DFT results

Calculations on P_S (site 1 of 7) in Zr2Hf2S7Se (P3m1) (substituted fraction x = 1/28) with DD-RSH-CAM (remark: doubtful: a hybrid seldom loses a moment, so this one has probably kept a false state from its start) yield a theoretical widest gap near the Fermi level of 0.942 eV, a theoretical gap between filled and empty levels of 0.000 eV, a net spin moment of the cell of 0.000 μB and a largest spin moment on one atom of 0.000 μB.

With LDA (VWN), we obtain for boron nitride (P-6m2) a theoretical widest gap near the Fermi level of 4.185 eV and a theoretical gap between filled and empty levels of 4.185 eV. When it is measured, the optical gap is 6.04 eV (deep-UV cryogenic micro-photoluminescence of the exciton).

Calculations on Cd substituting for In (site 3 of 3) in In3AlSb4 (R3m) (8.33% Cd) with hybrid DFT (HSE06) yield a theoretical widest gap near the Fermi level of 0.552 eV and a theoretical gap between filled and empty levels of 0.000 eV.

Calculations on Vac_Ca (q = 0) in MgCaSrPAs (Cmc2_1) (60-atom supercell) with DFT-LDA yield a theoretical widest gap near the Fermi level of 1.135 eV and a theoretical gap between filled and empty levels of 0.000 eV.

Calculations on P_Te (site 6 of 8) in ordered Cd0.375Hg0.625Te (Cm) (substituted fraction x = 1/16) with hybrid DFT (HSE06) yield a theoretical widest gap near the Fermi level of 0.420 eV and a theoretical gap between filled and empty levels of 0.000 eV.

Calculations on P substituting for Se in K2SnSeTe (P-1) (1 in 6) with DFT (PBEsol) yield a theoretical widest gap near the Fermi level of 0.776 eV and a theoretical gap between filled and empty levels of 0.000 eV.

Calculations on Vac_H (q = 0) in MnNaCs2H6 (P-3m1) (30-atom supercell) with hybrid DFT (HSE06) (remark: doubtful) yield a theoretical widest gap near the Fermi level of 1.976 eV.

With DFT (r2SCAN), we obtain for H_i (q = 0) in ZrAgCsF6 (P312) (27-atom supercell) a theoretical widest gap near the Fermi level of 3.368 eV and a theoretical gap between filled and empty levels of 0.645 eV.

With r2SCAN+D4, we obtain for Au_Mg in Mg2SrH6 (P-31m) (substituted fraction x = 1/6) a theoretical widest gap near the Fermi level of 1.120 eV and a theoretical gap between filled and empty levels of 0.354 eV.

Calculations on RbSn2Cl5 (I4/mcm) with SCAN yield a theoretical widest gap near the Fermi level of 3.227 eV and a theoretical gap between filled and empty levels of 3.227 eV.

Calculations on Sn_I (site 1 of 2) in AuRbI4O12 (C2) (substituted fraction x = 1/8) with hybrid DFT (HSE06) yield a theoretical widest gap near the Fermi level of 1.426 eV and a theoretical gap between filled and empty levels of 0.000 eV. When undoped AuRbI4O12 (C2) is measured, the band gap is 2.5 eV.

With DD-RSH-CAM, we obtain for Mo_Si in stannite ZnCu2SiTe4 (I-42m) (substituted fraction x = 1/5) a theoretical widest gap near the Fermi level of 1.337 eV, a theoretical gap between filled and empty levels of 1.337 eV, a net spin moment of the cell of 2 μB and a largest spin moment on one atom of 1.888 μB. Measurements on undoped ZnCu2SiTe4 (tetragonal, I-42m) find a band gap of 1.47 eV.

With DFT (r2SCAN), we obtain for Ru_Si (site 1 of 3) in HP2-silicon disulfide (substituted fraction x = 1/12) a theoretical widest gap near the Fermi level of 0.892 eV and a theoretical gap between filled and empty levels of 0.892 eV.

Calculations on Rh_Ta in lanthanum tantalate (Cmc2_1) (with 25% rhodium) with DFT (r2SCAN) (remark: doubtful) yield a theoretical widest gap near the Fermi level of 1.190 eV.

Calculations on a neutral Au vacancy in Cs2Au2SnS4 (Fddd) (36-atom cell) with PBE0 (remark: doubtful: the k-mesh, or the interpolation on it, may be too coarse) yield a theoretical widest gap near the Fermi level of 2.733 eV and a theoretical gap between filled and empty levels of 0.203 eV.

With hybrid DFT (HSE06), we obtain for Sc substituting for Sr (site 1 of 2) in α-SrSiO3 (C2/c) (1 in 6) a theoretical widest gap near the Fermi level of 5.329 eV, a theoretical gap between filled and empty levels of 1.056 eV, a net spin moment of the cell of 1 μB and a largest spin moment on one atom of 0.640 μB.